DFT results

According to PBEsol, FeCo7 (space group No. 65) has a formation energy of 0.02 eV per atom.
At the r²SCAN level, cubic GaSb shows a lattice constant a of 6.133 Å, a density of 5.514 g/cm³, a mean distance to the nearest neighbour of 2.656 Å, a shortest distance from Ga to its first shell of neighbours of 2.656 Å and a longest distance from Ga to its first shell of neighbours of 2.656 Å. Experimentally, it has a = 6.096 Å (zincblende, 298 K) and a density of 5.62 g/cm³ (zincblende).
At the r²SCAN level, ordered Cd0.8Zn0.2S (space group No. 119) ((001) in-plane biaxial strain of -1.6%) shows an onset of strong absorption (10 per μm) of 3.209 eV, a reflectance at 589 nm of 19.69 %, a refractive index at 589 nm of 2.569, a refractive index at 193 nm of 2.408 and an extinction coefficient at 193 nm of 1.738.
According to rev-vdW-DF2, PtSeS (space group No. 10) (P2/m ordering, 58% unlike pairs) has an energy relative to the P2/m order with 67% unlike pairs of 1.988 meV/atom.
At the PBEsol level, ordered Ga0.25Al0.75P (space group No. 25) ((100) in-plane biaxial strain of -0.75%) shows a calculated band gap of 1.37 eV.
According to r2SCAN+D4, In2BiSe (space group No. 166) has a volume of 27.5 Å³ per atom.
According to PBEsol, Co8Sn (space group No. 139) (FM ordering) has a lattice constant a of 7.551 Å, a lattice constant c of 3.559 Å, a density of 9.659 g/cm³ and a mean distance to the nearest neighbour of 2.364 Å.
At the PBEsol+DMFT level, MnB4 (space group No. 58) (+1.5% uniaxial deformation along [001], cell otherwise fixed) shows a largest lasting moment of a d shell in the paramagnet of 0.452 μB, a largest instantaneous moment of a d shell of 1.794 μB and a mass enhancement of the quasiparticles of 1.949.
According to r²SCAN, TaRhCo2 (space group No. 123) has a volume of 12.7 Å³ per atom.
At the AM05 level, Ti2Fe2Ir2SnAl (space group No. 115) (uniaxial strain ε = -3% along [110]) shows a net magnetic moment of 0.13 μB per atom.
According to TASK, ordered AlP0.4As0.6 (space group No. 44) (remark: doubtful) has a mean electron effective mass of 0.31 electron masses.
At the PBEsol level, Zr2Mn6B (space group Fm-3m) (spins up-up-down) shows a volume of 12.6 Å³ per atom.
According to HSE06, In2AlAs2Sb (space group No. 164) ((0001) in-plane biaxial strain of -1.5%) has a density of states within about 0.2 eV of the Fermi level of 0.360 states/eV per atom.
According to PET-OMAD-S+D3(BJ) (machine-learned potential), GaAl5P4Sb2 (space group No. 8) has an elastic Debye temperature of 365.6 K.
According to PBEsol+DMFT, Ca2FeMoO6 (space group No. 87) (with the lattice vectors of Sr2FeMoO6) has a largest lasting moment of a d shell in the paramagnet of 4.720 μB and a largest instantaneous moment of a d shell of 4.748 μB.
According to N12, Ir4Fe (space group No. 166) has a net magnetic moment of 0.46 μB per atom.
According to r2SCAN+D3(BJ), NbVI6 (space group P-31m) has a lattice constant a of 7.147 Å, a lattice constant c of 6.519 Å, a density of 5.214 g/cm³, a mean distance to the nearest neighbour of 2.800 Å, a shortest distance from Nb to its first shell of neighbours of 2.798 Å and a longest distance from Nb to its first shell of neighbours of 2.798 Å.
At the PBEsol level, K3MoS4 (space group No. 217) shows a formation energy of -0.95 eV per atom.
According to MACE-MPA-0 (machine-learned potential), Fe2Ni9Si (space group No. 123) has a shear modulus (Hill average) of 96.29 GPa, a Young's modulus (Hill average) of 250.4 GPa, an elastic constant C11 of 291.3 GPa, an elastic constant C12 of 161.7 GPa, an elastic constant C13 of 169.8 GPa and an elastic constant C33 of 293.5 GPa.
At the r²SCAN level, Mg3SnSeTe3 (space group No. 160) shows a formation energy of -0.86 eV per atom.
According to r²SCAN, Pb3SnSeTe2S (space group C2) has a volume of 31.5 Å³ per atom.
According to r²SCAN, IrO2 (space group Pa-3) (+1.5% biaxial strain in the (001) plane) has a volume of 10.0 Å³ per atom. Experiment gives unstrained IrO2 (P42/mnm) a volume of 10.68 Å³/atom (diffraction).
According to r²SCAN, PbO2 (space group No. 62) has a density of states within about 0.4 eV of the Fermi level of 0.554 states/eV per atom.
According to HLE16, C9H5N (space group P-1) (+1.5% biaxial strain in the (001) plane) has a calculated band gap of 3.11 eV.